Calculated properties

Crystal, Symmetry, measured, Theory, Result
Eu2SmRu6Sn5, Immm, -, PBE+U, cell volume per atom 21.2 Å3/atom
S5 Te3 V2 W2, Cm, -, r2SCAN+D3(BJ), E_form -0.70 eV/atom
Cs5RbCl6, P2/m, -, DFT (PBE), E_form -1.96 eV/atom
tetragonal molybdenum(IV) oxide, -, volume = 11.02 Å³/atom (diffraction), MACE-MPA-0 (machine-learned potential), cell volume per atom 12.2 Å3/atom